| formula | space group | case | theory | remark | result | measured |
|---|---|---|---|---|---|---|
| trigonal GaAl2BAs4 | P3m1 | - | SevenNet-0 (machine-learned potential) | - | lowest q = 0 optical phonon frequency ν_opt (minus sign if imaginary) 51.12 cm⁻¹ | - |
| trigonal In2BSb3 | P-3m1 | +2% biaxial strain parallel to (11-20) | MS2 | - | electronic DOS in a window of about ±0.2 eV centered on the Fermi energy 0.442 states/eV per atom | - |
| ordered W0.5Mo0.5S1.5Se0.5 | - | 2D sheet | HSE06 hybrid DFT | - | computed direct band gap 2.154 eV | - |
| TiSiO4 | P-3m1 | at 8 GPa | r2SCAN meta-GGA | - | me* 1.27 m₀ | - |
| rhombohedral ordered ZnS0.5Se0.5 | R3m | - | HSE03 | - | computed Eg 2.45 eV | - |
| tetragonal GeZrO4 | P-4m2 | - | DFT (PBE) | without LO-TO splitting | highest-frequency Γ mode without LO–TO splitting 674 cm⁻¹ | GeZrO4 (I41/a): highest zone-centre phonon = 802 cm⁻¹ (powder, Raman spectroscopy) |
| cubic lead chloride (PbCl2) | Fm-3m | +3% [110] uniaxial strain | HSE06 hybrid DFT | - | computed direct band gap 5.161 eV | PbCl2 (Pnma): band gap = 4.86 eV (probably a direct gap, at an unstated temperature, from optical spectra, on microcrystals embedded in NaCl) |
| Li5Mn2Fe5O12 | C2 | - | PBE+U | - | largest local spin magnetic moment μ_spin 4.250 μB | - |
| hexagonal BN | - | +1.5% biaxial strain parallel to (0001) | DFT-LDA | doubtful | harmonic mean of the directional hole effective masses 0.911 m₀ | - |
| InB5N6 | Amm2 | - | PBE+D3(BJ) | - | mean atomic volume 10.5 A^3/atom | - |
| orthorhombic Fe3Co2Ni7 intermetallic | Amm2 | - | DFT (PBEsol) | - | a-axis lattice constant 3.462 angstrom; cell length b 14.81 angstrom; c lattice constant 4.947 angstrom; crystallographic density Dx 9.112 g/cm3; mean nearest-neighbour distance 2.445 angstrom; shortest bond length from Fe to its first coordination sphere 2.439 angstrom | - |
| rhombohedral GeSi11 | R3 | - | PET-OMat-S (machine-learned potential) | - | G_VRH 61.05 GPa; VRH Young's modulus 147.8 GPa; elastic stiffness coefficient c11 174.2 GPa; elastic stiffness coefficient c12 50.09 GPa; elastic stiffness coefficient c13 31.93 GPa; elastic stiffness coefficient c33 189.3 GPa | - |
| rhombohedral sodium copper iodide (NaCuI2) | R-3m | - | r2SCAN+rVV10 | - | me* 0.40 m₀ | - |
| cubic ordered Na0.5K1.5S | Fd-3m | - | DFT-LDA | without LO-TO splitting | highest-frequency Γ mode without LO–TO splitting 214 cm⁻¹ | - |
| CsCl-type AgLa | Pm-3m | - | WC | - | electronic DOS in a window of about ±0.2 eV centered on the Fermi energy 1.055 states/eV per atom; mean carrier speed at the Fermi energy 4.744 10⁵ m/s | - |
| rhombohedral Sb2Se2Te | R-3m | +1% biaxial strain parallel to (0001) | GW (G0W0 from PBE) | - | computed direct band gap 0.288 eV | - |
| SrMgTi2O6 | P4mm | - | DFT (PBEsol) | - | static dielectric constant κ 24.5 | - |
| Sr2GaMnO5F | Pmmm | +4.5% shear strain between [100] and [001] | r2SCAN meta-GGA | not the ground state; doubtful | electronic DOS in a window of about ±0.2 eV centered on the Fermi energy 0.043 states/eV per atom; spin polarization ratio near the Fermi energy -14.48 % | - |
| rhombohedral ordered CdSn0.5Ge0.5O3 | R3 | - | DFT (PBE) | - | mean atomic volume 12.7 A^3/atom | - |
| orthorhombic hafnium tantalum silicide (HfTaSi4) | F222 | - | PET-OMat-S (machine-learned potential) | - | G_VRH 106.2 GPa; VRH Young's modulus 260.9 GPa | - |
| NiFe | C2/m | +1.5% biaxial strain in the (100) plane, other dimensions held | DFT (PBE) | - | mean nearest-neighbour distance 2.470 angstrom; shortest bond length from Fe to its first coordination sphere 2.470 angstrom; d_max from Fe to its first coordination shell 2.596 angstrom | - |
| geikielite (MgTiO3) | R-3 | -3% [11-20] uniaxial strain | rigid-ion Morse (force field) | - | E(ε) − E(0) 7.725 meV per atom; uniaxial tensile stress (negative in compression) -7.693 GPa | - |
| Sb2S3 | - | sheet | r2SCAN meta-GGA | - | computed Eg 0.91 eV | - |
| CuAu-type CuInSe2 | - | -2% biaxial strain parallel to (001) | r2SCAN meta-GGA | - | a-axis lattice constant 4.044 angstrom; c lattice constant 5.928 angstrom; crystallographic density Dx 5.761 g/cm3; mean nearest-neighbour distance 2.462 angstrom; shortest bond length from Se to its first coordination sphere 2.413 angstrom; d_max from Se to its first coordination shell 2.608 angstrom | unstrained CuInSe2 (chalcopyrite, I-42d): density = 5.77 g/cm³ |